## Ru2Si (Fm-3m)
PBEsol+DMFT results
largest screened d-shell local moment in the paramagnetic phase: 0.186 μB
largest unscreened (instantaneous) d-shell local moment: 1.509 μB
mass enhancement m*/m: 1.263

## Mg5S3SeTe (Imm2), +2.25% shear strain between [100] and [010]
PBEsol results
computed minimum direct energy gap: 1.860 eV

## KClF6 (R-3), +2.25% uniaxial strain along [11-20]
r2SCAN+D3(BJ) results
static k value: 10.8

## CuNbF6 (Fm-3m)
SevenNet-l3i5+D3(BJ) (machine-learned potential) results
softest optical mode frequency at q = 0 (negative if unstable): -62.13 cm⁻¹

## Cs3Au2I (Immm)
PBEsol results
softest optical mode frequency at q = 0 (negative if unstable): 24.90 cm⁻¹
mean electronic dielectric constant ε_∞: 3.519
static refractive index n(0) averaged over directions: 1.876

## Ga2Al2BSb5 (R3m)
HSE06 results
V/N: 26.9 Å3/atom

## Sc3RuLiAg (I4/mmm)
PBEsol results
density of states within about 0.4 eV of the Fermi energy: 0.797 states/eV per atom
VRH shear modulus G: 37.71 GPa
E_Hill: 97.67 GPa
maximum zone-centre vibrational frequency of the computational cell: 370.4 cm⁻¹
formation energy referenced to the P4/mmm phases of Sc3RuAg2 and Sc3RuLi2: -32.18 meV/atom
Voigt-Reuss-Hill Poisson ratio ν_VRH: 0.295

## Ge3C (R-3m)
GFN1-xTB (tight binding) results
V/N: 18.6 Å3/atom

## Mg2STe (P3m1), -2% uniaxial strain along [0001]
PET-OMat-S (machine-learned potential) results
softest optical mode frequency at q = 0 (negative if unstable): 29.80 cm⁻¹

## Y2PtAu (Fm-3m)
LAK results
computed band gap E_g: 0.00 eV

## β-strontium carbodiimide (R-3m), +1.8% shear strain between [11-20] and [0001]
PBEsol results
computed band gap E_g: 3.19 eV

## dhcp Pd (P63/mmc), +1.6% uniaxial strain along [11-20]
MACE-MPA-0 (machine-learned potential) results
softest optical mode frequency at q = 0 (negative if unstable): 53.77 cm⁻¹

## TiNbGe (I4/mmm)
LDA results
remark: doubtful: it includes the strain energy of another functional's geometry
relative energy vs. the P-62m polymorph: 39.58 meV/atom

## Nb5In3 (Cmmm)
optPBE-vdW results
density of states within about 0.2 eV of the Fermi energy: 0.670 states/eV per atom

## MgGaPO (Pca21)
r2SCAN results
E_form: -1.47 eV/atom

## BeCd2ZnTe4 (R3m), +2% biaxial strain in the (0001) plane
HSE06 results
V/N: 31.2 Å3/atom

## Mg3VO4 (P2/c), -3.6% biaxial strain in the (100) plane
mTASK results
computed band gap E_g: 3.46 eV

## MgGa (Cmmm)
HSE12 results
remark: doubtful: the k-mesh, or the interpolation on it, may be too coarse
density of states within about 0.4 eV of the Fermi energy: 0.241 states/eV per atom

## CaLaZn3In (P3m1)
r2SCAN results
remark: without LO-TO splitting
highest Γ-point phonon frequency: 190 cm⁻¹

## Zn2AlBiO6 (R3), -3% biaxial strain in the (11-20) plane
r2SCAN results
softest optical mode frequency at q = 0 (negative if unstable): 132.1 cm⁻¹
mean electronic dielectric constant ε_∞: 4.919
static refractive index n(0) averaged over directions: 2.218

## zinc silicon nitride (P3m1), -0.75% uniaxial strain along [11-20]
PBEsol on HSE06 bands+SOC results
direction-averaged μ_e at 300 K: 497.1 cm²/(V s)
μ_e along the stress axis at 300 K: 518.4 cm²/(V s)
mean transverse electron mobility (⊥ to the loading axis, 300 K): 486.4 cm²/(V s)
orientation-averaged mobility of holes at 300 K: 37.11 cm²/(V s)
μ_h along the stress axis at 300 K: 67.94 cm²/(V s)
average μ_h normal to the stress axis at 300 K: 21.70 cm²/(V s)

## tantalum tetraboride (P6_3/mmc)
r2SCAN results
E_form: -0.24 eV/atom

## Heusler TiCo2Al (Fm-3m)
LDA results
magnetic moment per atom: 0.13 Bohr magnetons per atom
measured: saturation moment per atom 0.1875 μB (5 K, SQUID magnetometry)

## ordered CaGa0.5Al0.5 (Cmcm)
PET-OMAD-S (machine-learned potential) results
E_form: -0.38 eV/atom